Br1 Mo1 Te4, two-dimensional (2D) nanosheet, +2% uniaxial strain in its plane, at right angles to a shortest lattice vector / GGA-PBEsol / transverse strain in the plane: -0.037 %
wurtzite MgTe, +1% biaxial strain in the (0001) plane / revPBE / electron effective mass: 0.18 m_e
Ge1 Ni1 Pd2 Pt2 (Pmmm), on the lattice of Pt2Pd2GeSi / GGA-PBEsol / magnetic moment: 0.2 μB/atom
ScGe2SbS5, sheet, -1% biaxial strain in its plane / GGA-PBE / mean distance to the nearest neighbour: 2.635 Å / height between the outermost atoms: 12.59 Å / shortest distance from Sc to its first shell of neighbours: 2.487 Å / longest distance from Sc to its first shell of neighbours: 2.776 Å
NiIr (Pm-3m), at 1.5 GPa / GGA-PBEsol / density of states within about 0.2 eV of the Fermi level: 1.154 states/eV per atom / mean Fermi velocity: 4.060 10⁵ m/s / elastic constant C11: 312.0 GPa / elastic constant C12: 320.8 GPa / elastic constant C44: 227.1 GPa
cubic Li3Sb / SevenNet-0 (machine-learned potential) / volume: 18 Å³/atom [observed: volume = 17.75 Å³/atom (diffraction)]
Bi1 Ga1 Li2 O4 (P-3m1) / DFT-LDA / volume: 14 Å³/atom
Mg4Ir10CoNiB4 (P4/m), -3.6% biaxial strain in the (001) plane, other dimensions held / GGA-PBEsol / density of states within about 0.4 eV of the Fermi level: 0.564 states/eV per atom / spin polarisation near the Fermi level: -9.93 % / largest spin moment on one atom: 1.525 μB / energy relative to the unstrained cell: 63.26 meV/atom / mean in-plane stress, positive in tension: -24.63 GPa
Co2 Ti1 V1 (Pmm2), +1.2% biaxial strain in the (001) plane / GGA-PBE / lattice constant a: 2.736 Å / lattice constant b: 4.202 Å / lattice constant c: 4.374 Å / density: 7.156 g/cm³ / mean distance to the nearest neighbour: 2.494 Å / shortest distance from Ti to its first shell of neighbours: 2.491 Å
Hf1 Se2 Te2 Zr1, two-dimensional (2D) nanosheet, +1.5% uniaxial strain along a shortest lattice vector / GGA-PBE / lattice constant a: 3.928 Å / lattice constant b: 6.687 Å / mean distance to the nearest neighbour: 2.761 Å / height between the outermost atoms: 3.676 Å / shortest distance from Se to its first shell of neighbours: 2.681 Å / longest distance from Se to its first shell of neighbours: 2.719 Å
Co3 Ta1 (R-3m), +1.5% uniaxial strain along [0001] / GGA-PBE / theoretical band gap: 0.0 eV
PNbS4 (I-4) / GGA-PBEsol / lattice constant a: 5.587 Å / lattice constant c: 9.461 Å / density: 2.835 g/cm³ / mean distance to the nearest neighbour: 2.165 Å / shortest distance from P to its first shell of neighbours: 2.135 Å / longest distance from P to its first shell of neighbours: 2.135 Å
MgZn7O8 (Pm) / GGA-PBE / electron effective mass: 0.17 m_e
Cu2 O1 (Fm-3m) / SevenNet-l3i5 (machine-learned potential) (remark: doubtful: the cell is unstable against strain in DFT) / bulk modulus: 204 GPa [observed: Cu2 O1 (cuprite, Pn-3m): bulk modulus = 110 GPa (300 K, adiabatic)]
Ba1 Bi1 Ca1 O6 Y1 (F-43m) / MACE-MPA-0 (machine-learned potential) / lowest optical phonon at the zone centre (negative if imaginary): -199.1 cm⁻¹
Ge5Si3 (P3m1), +1.5% biaxial strain in the (0001) plane, other dimensions held / HSE06@PBE / theoretical smallest direct gap: 0.707 eV
fcc Ir (Fm-3m) / DFT-LDA / density of states within about 0.2 eV of the Fermi level: 0.896 states/eV per atom / mean Fermi velocity: 8.074 10⁵ m/s
Y3AlO6 (R3) / SevenNet-0 (machine-learned potential) / elastic constant C44: 68.29 GPa / Poisson's ratio (Hill average): 0.301 / longitudinal speed of sound in a polycrystal: 6.775 km/s / transverse speed of sound in a polycrystal: 3.618 km/s / elastic Debye temperature: 510.9 K
B1 Ga2 N4 Y1 (Cm) / DFT-LDA / electron effective mass: 0.23 m_e
C1 N2 V1 Zr2 (P3m1) / PET-OMat-S (machine-learned potential) (remark: without LO-TO splitting) / highest zone-center phonon: 596 cm-1
O6 Sn1 Sr2 Zr1 (Pmm2) / GGA-PBE (remark: doubtful) / hole mass (harmonic mean over directions): 1.394 m_e
SiZr2GeO8 (Pmm2) / GGA-PBEsol / volume: 10 Å³/atom
ReSSe (P63mc) / DFT-LDA / formation energy: -0.3 eV/atom
N6 Nb1 Ta5 (Cm) / PET-MAD-S 1.6 (machine-learned potential) / shear modulus (Hill average): 169.5 GPa / Young's modulus (Hill average): 421.1 GPa